Task: estimate the r²SCAN result for Li4ZnIrO6 [Cm].
Answer: largest atomic moment 1.06 μB, magnetisation 0.00 T and lead of parallel spins over the best other order -17 meV per magnetic atom

Task: estimate the r2SCAN+U result for FeCrF7 [Imma].
Answer: largest atomic moment 4.08 μB, magnetisation 0.00 T and lead of parallel spins over the best other order -31 meV per magnetic atom

Task: estimate the r²SCAN result for plutonium(III) hydride [I4/mmm].
Answer: largest atomic moment 4.36 μB, magnetisation 0.00 T, size of the spin polarisation at Fermi level 0.0 % and lead of parallel spins over the best other order -7 meV per magnetic atom

Q: What does r2SCAN+U give for KFePdF6 [P4mm]?
A: The largest atomic moment is 3.93 μB, the magnetisation is 0.00 T and the lead of parallel spins over the best other order is -93 meV per magnetic atom.

Task: estimate the r2SCAN+rVV10 result for trilithium hexafluoroferrate [R-3].
Answer: largest atomic moment 4.02 μB, magnetisation 0.00 T and lead of parallel spins over the best other order -1 meV per magnetic atom

Q: What does GGA-PBE give for EuIn2 [Cmmm]?
A: The largest atomic moment is 6.85 μB, the magnetisation is 1.00 T, the size of the spin polarisation at Fermi level is 25 % and the lead of parallel spins over the best other order is 0.0 meV per magnetic atom.

Q: What does r2SCAN+rVV10 give for Tl2TcF6 [P-3m1]?
A: The largest atomic moment is 1.72 μB, the magnetisation is 0.00 T and the lead of parallel spins over the best other order is -1 meV per magnetic atom.

Task: estimate the GGA-PBE result for LiFeCl3 [P63/mmc].
Answer: largest atomic moment 3.26 μB, magnetisation 0.00 T and lead of parallel spins over the best other order -7 meV per magnetic atom

Q: What does r2SCAN+U give for beta-titanous chloride?
A: The largest atomic moment is 0.75 μB, the magnetisation is 0.00 T and the lead of parallel spins over the best other order is -172 meV per magnetic atom.

Q: What does r²SCAN give for Na2CuCoF6 [P21/c]?
A: The largest atomic moment is 2.58 μB, the magnetisation is 0.00 T and the lead of parallel spins over the best other order is -15 meV per magnetic atom.

Task: estimate the r2SCAN+U+rVV10 result for Mn4AsCl5 [Pmm2].
Answer: largest atomic moment 4.44 μB, magnetisation 0.00 T and lead of parallel spins over the best other order -79 meV per magnetic atom

Task: estimate the r²SCAN result for silver chromium disulfide [R-3m] (remark: the magnetic order is undecided).
Answer: largest atomic moment 2.70 μB, magnetisation 0.00 T and lead of parallel spins over the best other order -0.4 meV per magnetic atom
When AgCrS2 (R3m) is measured, the ordered moment is 2.66 μB (for Cr, 1.5 K, neutron powder diffraction).

Q: What does r²SCAN give for Li5MnO4 [Aea2] (remark: the magnetic order is undecided)?
A: The largest atomic moment is 3.06 μB, the magnetisation is 0.49 T and the lead of parallel spins over the best other order is 0.0 meV per magnetic atom.

Q: What does r²SCAN give for CaCo3Si2 [Imma]?
A: The largest atomic moment is 0.94 μB, the magnetisation is 0.00 T, the size of the spin polarisation at Fermi level is 0.0 % and the lead of parallel spins over the best other order is -25 meV per magnetic atom.

Q: What does r²SCAN give for ReCo3P2 [Pmn21]?
A: The largest atomic moment is 1.60 μB, the magnetisation is 0.00 T, the size of the spin polarisation at Fermi level is 0.0 % and the lead of parallel spins over the best other order is -12.2 meV per magnetic atom.

Task: estimate the r2SCAN+U result for CrNbV2O8 [Cm].
Answer: largest atomic moment 2.41 μB, magnetisation 0.47 T and lead of parallel spins over the best other order 10.5 meV per magnetic atom

Q: What does r²SCAN give for Cs10Cu9Br6Cl14 [Cmm2]?
A: The largest atomic moment is 0.48 μB, the magnetisation is 0.00 T and the lead of parallel spins over the best other order is -10 meV per magnetic atom.

Q: What does r2SCAN+U give for Ba2FeTeO6 [I4/mmm]?
A: The largest atomic moment is 3.40 μB, the magnetisation is 0.00 T and the lead of parallel spins over the best other order is -26 meV per magnetic atom.

Q: What does r2SCAN+rVV10 give for ZnCoS2 [Pna21]?
A: The largest atomic moment is 2.25 μB, the magnetisation is 0.00 T and the lead of parallel spins over the best other order is -110 meV per magnetic atom.

Q: What does r2SCAN+rVV10 give for Ta7Co4B7Te2 [Cm] (remark: the magnetic order is undecided)?
A: The largest atomic moment is 0.73 μB, the magnetisation is 0.00 T, the size of the spin polarisation at Fermi level is 0.0 % and the lead of parallel spins over the best other order is -1 meV per magnetic atom.

Task: estimate the r²SCAN result for MnB [Cmcm].
Answer: largest atomic moment 2.16 μB, magnetisation 1.46 T, size of the spin polarisation at Fermi level 8 % and lead of parallel spins over the best other order 5.4 meV per magnetic atom
As measured, it has a saturation moment per atom of 0.77 μB (10 K, vibrating-sample magnetometry).

Task: estimate the r2SCAN+U result for Fe2(PO4)Cl [I41/a].
Answer: largest atomic moment 3.47 μB, magnetisation 0.00 T and lead of parallel spins over the best other order -21 meV per magnetic atom

Q: What does r2SCAN+U give for Co2SbO5 [P1]?
A: The largest atomic moment is 2.70 μB, the magnetisation is 0.00 T and the lead of parallel spins over the best other order is -83 meV per magnetic atom.

Task: estimate the r2SCAN+U result for calcium ferrate(IV) [P-1].
Answer: largest atomic moment 3.25 μB, magnetisation 0.00 T and lead of parallel spins over the best other order -66 meV per magnetic atom
Measurements on CaFeO3 (Pnma) find an ordered moment of 3.5 μB (for Fe, the larger of two Fe moments, in a spiral model, at 15 K, by neutron diffraction, on a powder).